{"compound": "MnNi5", "space_group": "P-62m", "method": "PET-OMat-S (machine-learned potential)", "C44 [GPa]": 62.86, "ν_VRH": 0.214, "polycrystalline longitudinal sound velocity [km/s]": 4.907, "v_t (polycrystal) [km/s]": 2.960, "θ_D from the mean sound velocity [K]": 436.7}
{"compound": "HfZrGa2", "space_group": "I-4m2", "method": "MACE-MPA-0 (machine-learned potential)", "C44 [GPa]": 50.45, "ν_VRH": 0.256, "polycrystalline longitudinal sound velocity [km/s]": 4.572, "v_t (polycrystal) [km/s]": 2.620, "θ_D from the mean sound velocity [K]": 325.1}
{"compound": "La2Au3GaAl4", "space_group": "P-4m2", "method": "PET-MAD-S 1.6 (machine-learned potential)", "C44 [GPa]": 43.72, "ν_VRH": 0.317}
{"compound": "stannite-type Cu2ZnSnS4", "method": "DFT (PBEsol)", "C44 [GPa]": 41.73, "ν_VRH": 0.331, "polycrystalline longitudinal sound velocity [km/s]": 5.054, "v_t (polycrystal) [km/s]": 2.539, "θ_D from the mean sound velocity [K]": 315.3, "lab value": "Cu2ZnSnS4 (I-4): Debye temperature 302 K (single crystal, calorimetric, heat capacity below 7 K)"}
{"compound": "Sc2NiIn", "space_group": "P4/mmm", "method": "MACE-MPA-0 (machine-learned potential)", "C44 [GPa]": 49.42, "ν_VRH": 0.286, "polycrystalline longitudinal sound velocity [km/s]": 4.830, "v_t (polycrystal) [km/s]": 2.643, "θ_D from the mean sound velocity [K]": 327.7}
{"compound": "SrMg2Rh", "space_group": "R3m", "method": "PET-MAD-S 1.6 (machine-learned potential)", "C44 [GPa]": 14.79, "ν_VRH": 0.310, "polycrystalline longitudinal sound velocity [km/s]": 4.039, "v_t (polycrystal) [km/s]": 2.120, "θ_D from the mean sound velocity [K]": 238.2}
{"compound": "LaNiCu2", "space_group": "R3m", "method": "PET-OMat-S (machine-learned potential)", "C44 [GPa]": 16.59, "ν_VRH": 0.352, "polycrystalline longitudinal sound velocity [km/s]": 3.908, "v_t (polycrystal) [km/s]": 1.866, "θ_D from the mean sound velocity [K]": 237.7}
{"compound": "Cd4HgSe2Te3", "space_group": "R3m", "method": "PET-OMat-S (machine-learned potential)", "C44 [GPa]": 11.96, "ν_VRH": 0.333, "polycrystalline longitudinal sound velocity [km/s]": 3.084, "v_t (polycrystal) [km/s]": 1.544, "θ_D from the mean sound velocity [K]": 159.4}
{"compound": "Zr6SnBi2", "space_group": "P-62m", "method": "MACE-MPA-0 (machine-learned potential)", "C44 [GPa]": 64.12, "ν_VRH": 0.300, "polycrystalline longitudinal sound velocity [km/s]": 4.389, "v_t (polycrystal) [km/s]": 2.348, "θ_D from the mean sound velocity [K]": 273.0}
{"compound": "InGa2B2P5", "space_group": "R3m", "method": "PET-OMAD-S+D3(BJ) (machine-learned potential)", "C44 [GPa]": 49.60, "ν_VRH": 0.271, "Vickers hardness predicted by an empirical model [GPa]": 7.937, "polycrystalline longitudinal sound velocity [km/s]": 6.285, "v_t (polycrystal) [km/s]": 3.523, "θ_D from the mean sound velocity [K]": 455.0}
{"compound": "Cd4ZnSe5", "space_group": "I-4", "method": "PET-OMat-S (machine-learned potential)", "C44 [GPa]": 24.81, "ω_max(Γ) of the simulation cell [cm-1]": 189.6, "ν_VRH": 0.330, "polycrystalline longitudinal sound velocity [km/s]": 3.630, "v_t (polycrystal) [km/s]": 1.827, "θ_D from the mean sound velocity [K]": 199.6}
{"compound": "Co2Ag3Cu", "space_group": "P3m1", "method": "SevenNet-0 (machine-learned potential)", "C44 [GPa]": 22.85, "ν_VRH": 0.369, "polycrystalline longitudinal sound velocity [km/s]": 4.159, "v_t (polycrystal) [km/s]": 1.894, "θ_D from the mean sound velocity [K]": 259.2}
{"compound": "Hf2NiAsP", "space_group": "P63/mmc", "method": "MACE-MPA-0 (machine-learned potential)", "C44 [GPa]": 104.1, "ν_VRH": 0.306, "polycrystalline longitudinal sound velocity [km/s]": 4.865, "v_t (polycrystal) [km/s]": 2.571, "θ_D from the mean sound velocity [K]": 335.9}
{"compound": "In5AlN4P2", "space_group": "P3m1", "method": "PET-OMAD-S (machine-learned potential)", "C44 [GPa]": 29.47, "ν_VRH": 0.354, "Vickers hardness predicted by an empirical model [GPa]": 4.982}
{"compound": "Mg2Cd3S4Te", "space_group": "R3m", "method": "PET-OMat-S (machine-learned potential)", "C44 [GPa]": 12.85, "ν_VRH": 0.348, "polycrystalline longitudinal sound velocity [km/s]": 4.191, "v_t (polycrystal) [km/s]": 2.021, "θ_D from the mean sound velocity [K]": 225.5}
{"compound": "Fe8Zn", "space_group": "I4/mmm", "method": "PET-OMat-S (machine-learned potential)", "C44 [GPa]": 89.95, "ν_VRH": 0.281, "polycrystalline longitudinal sound velocity [km/s]": 4.952, "v_t (polycrystal) [km/s]": 2.734, "θ_D from the mean sound velocity [K]": 399.6}
{"compound": "PtPd2Ag3", "space_group": "P-3m1", "method": "DFT (PBEsol)", "C44 [GPa]": 41.49, "ν_VRH": 0.366}
{"compound": "Ti2Au3", "space_group": "P4/nmm", "method": "MACE-MPA-0 (machine-learned potential)", "C44 [GPa]": 76.69, "ν_VRH": 0.338}
{"compound": "BaSrO2", "space_group": "P4/mmm", "method": "MACE-MPA-0+D3(BJ) (machine-learned potential)", "C44 [GPa]": 41.19, "ν_VRH": 0.257, "polycrystalline longitudinal sound velocity [km/s]": 5.024, "v_t (polycrystal) [km/s]": 2.872, "θ_D from the mean sound velocity [K]": 353.9}
{"compound": "TiTaNb2C3", "space_group": "R3m", "method": "PET-OMat-S (machine-learned potential)", "C44 [GPa]": 67.86, "ν_VRH": 0.310, "polycrystalline longitudinal sound velocity [km/s]": 6.514, "v_t (polycrystal) [km/s]": 3.420, "θ_D from the mean sound velocity [K]": 493.2}
{"compound": "K3NaO2", "space_group": "P-3m1", "method": "SevenNet-0+D3(BJ) (machine-learned potential)", "remark": "doubtful: it relaxed to a cell whose proportions differ from the given one's by over 8%", "C44 [GPa]": 2.88, "ω_max(Γ) of the simulation cell [cm-1]": 336.3, "ν_VRH": 0.296, "polycrystalline longitudinal sound velocity [km/s]": 3.729, "v_t (polycrystal) [km/s]": 2.007, "θ_D from the mean sound velocity [K]": 220.9}
{"compound": "Sr5Mg4Zn", "space_group": "P4/mmm", "method": "MACE-MPA-0 (machine-learned potential)", "C44 [GPa]": 21.45, "ν_VRH": 0.222, "polycrystalline longitudinal sound velocity [km/s]": 3.818, "v_t (polycrystal) [km/s]": 2.283, "θ_D from the mean sound velocity [K]": 229.3}
{"compound": "Fe6BGe2", "space_group": "P-62m", "method": "SevenNet-0 (machine-learned potential)", "C44 [GPa]": 75.63, "ν_VRH": 0.352, "polycrystalline longitudinal sound velocity [km/s]": 5.426, "v_t (polycrystal) [km/s]": 2.591, "θ_D from the mean sound velocity [K]": 388.0}
{"compound": "ScInGaCrO6", "space_group": "R3", "method": "HSE06 hybrid DFT", "C44 [GPa]": 93.02, "largest on-site spin moment [Bohr magnetons]": 2.612, "formation energy referenced to the R3 phases of ScIn2CrO6 and ScGa2CrO6 [meV/atom]": 4.182, "ν_VRH": 0.306, "polycrystalline longitudinal sound velocity [km/s]": 7.570, "v_t (polycrystal) [km/s]": 4.001}